A sheet of BiTeI (+1.5% biaxial strain in its plane) was studied in DFT (LDA), where its lowest optical phonon at the zone centre (negative if imaginary) equals 71.45 cm⁻¹.
Within DFT-PBE, WMoN2 [P63/mmc] (remark: doubtful: it includes the strain energy of another functional's geometry) is found to have an energy relative to the P3m1 order with 12% unlike pairs of -43.76 meV/atom.
Ga3AlP4 [Cm] was studied in DFT-r2SCAN (remark: doubtful), where its electron effective mass equals 0.33 electron masses.
Pb2CrN2 [I4/mmm] was studied in rev-vdW-DF2, where its magnetic moment equals 0.40 μB per atom.
Within DFT-PBEsol, SiO2 [P6_222] (+3% biaxial strain in the (0001) plane) is found to have an energy relative to the unstrained cell of 10.81 meV/atom and a mean in-plane stress, positive in tension of 4.233 GPa.
Within DFT-PBE, Zr3TiO8 [I-42m] (+1% biaxial strain in the (001) plane) is found to have an energy relative to the unstrained cell of 3.264 meV/atom and a mean in-plane stress, positive in tension of 4.581 GPa.
BiVSe4 [P2_1/m] (started as P21) was studied in PET-OMat-S (machine-learned potential), where its lowest optical phonon at the zone centre (negative if imaginary) equals 11.34 cm⁻¹.
Within DFT-PBE, calcite-type ScBO3 [R-3c] (-2% biaxial strain in the (11-20) plane) is found to have a computed smallest direct gap of 4.207 eV.
Within PBE+U, Cs2MnP2O7 [Cc] is found to have a lattice constant a of 7.802 Å, a lattice constant b of 13.12 Å, a lattice constant c of 10.35 Å and a β of the conventional cell of 112.1 °.
Within PW91, CaCd2ZnO4 [Amm2] is found to have an electron effective mass of 0.16 electron masses.
Within optB88-vdW, NbS2 [P-3m1] is found to have a density of states within about 0.2 eV of the Fermi level of 0.630 states/eV per atom and a mean Fermi velocity of 4.209 10⁵ m/s.
CdCoSe2 [R3m] was studied in DFT (LDA), where its density of states within about 0.2 eV of the Fermi level equals 0.791 states/eV per atom, its mean Fermi velocity equals 2.707 10⁵ m/s, its spin polarisation near the Fermi level equals -21.96 % and its largest spin moment on one atom equals 1.373 μB.
Within DFT-HSE06, Li2VNbO6 [R-3] is found to have a computed smallest direct gap of 2.487 eV.
Within DFT-PBEsol, TiSiC2 [P3m1] is found to have a volume of 11.6 Å³ per atom.
Within MACE-MPA-0 (machine-learned potential), Ni3Pd [P-6m2] is found to have an elastic constant C44 of 65.36 GPa, a Poisson's ratio (Hill average) of 0.326, a longitudinal speed of sound in a polycrystal of 5.561 km/s, a transverse speed of sound in a polycrystal of 2.826 km/s and an elastic Debye temperature of 409.4 K.
Ba2Fe2OS2F2 [I4/mmm] (-3.6% uniaxial strain along [001]) was studied in PET-OMat-S (machine-learned potential), where its volume equals 18.6 Å³ per atom. As measured, unstrained Ba2Fe2OS2F2 (I4/mmm) has a volume of 18.03 Å³/atom (diffraction).
Hf4Co7Ge6 [Im-3m] (-2.4% biaxial strain in the (110) plane) was studied in DFT-r2SCAN, where its computed band gap equals 0.00 eV.
WMoP3As [Cm] was studied in BLYP, where its volume equals 16.5 Å³ per atom.
Within DFT-PBEsol, Sr2TiNbO6 [I4/m] (-3% biaxial strain in the (001) plane) is found to have a strain normal to the (001) plane of 2.198 %.
Within PET-OMat-S (machine-learned potential), Au2Ag2In [P3m1] is found to have an elastic constant C44 of 25.52 GPa, a Poisson's ratio (Hill average) of 0.421, a longitudinal speed of sound in a polycrystal of 2.801 km/s, a transverse speed of sound in a polycrystal of 1.035 km/s and an elastic Debye temperature of 130.8 K.
InGaO3 [C2/m] was studied in DFT-PBEsol (remark: doubtful), where its hole mass (harmonic mean over directions) equals 0.627 m_e.
Pd5AuSn2 [Amm2] was studied in DFT-PBEsol, where its lattice constant a equals 4.630 Å, its lattice constant b equals 5.723 Å, its lattice constant c equals 9.701 Å, its density equals 12.49 g/cm³ and its mean distance to the nearest neighbour equals 2.783 Å.
SrCoSO [Cmcm] was studied in MACE-MPA-0 (machine-learned potential) (remark: not the ground state), where its bulk modulus equals 66 GPa.
ordered Ge0.25Si0.75 [P3m1] was studied in PBE0, where its computed smallest direct gap equals 2.057 eV.
SbF3 [Pm-3m] was studied in PET-MAD-S 1.6 (machine-learned potential) (remark: without LO-TO splitting), where its highest zone-center phonon equals 131 cm⁻¹.
Within SevenNet-l3i5 (machine-learned potential), WTiCN [P-3m1] (+1.5% biaxial strain in the (0001) plane, other dimensions held) is found to have an energy relative to the unstrained cell of 10.04 meV/atom and a mean in-plane stress, positive in tension of 9.992 GPa.
TaMoN2Cl2 [P-6m2] was studied in WC, where its density of states within about 0.2 eV of the Fermi level equals 0.511 states/eV per atom.
Within DFT-PBE, δ-MoN [P63mc] (+2% uniaxial strain along [0001]) (remark: doubtful) is found to have an energy relative to the unstrained cell of 7.182 meV/atom.
TaSi5Ge6 [P-4m2] (at 6 GPa) was studied in DFT-PBEsol, where its volume equals 20.4 Å³ per atom.
TaW2MoN4 [Amm2] was studied in DFT-PBEsol, where its density of states within about 0.2 eV of the Fermi level equals 0.439 states/eV per atom.
Within DFT-PBE, Mn6Pt5Cu [Pmmm] is found to have a lattice constant a of 2.913 Å, a lattice constant b of 6.949 Å, a lattice constant c of 8.766 Å, a density of 12.81 g/cm³, a mean distance to the nearest neighbour of 2.682 Å and a shortest distance from Pt to its first shell of neighbours of 2.673 Å.
δ-ZrH2 [Fm-3m] was studied in DFT-PBE, where its density of states within about 0.2 eV of the Fermi level equals 0.466 states/eV per atom and its mean Fermi velocity equals 2.573 10⁵ m/s.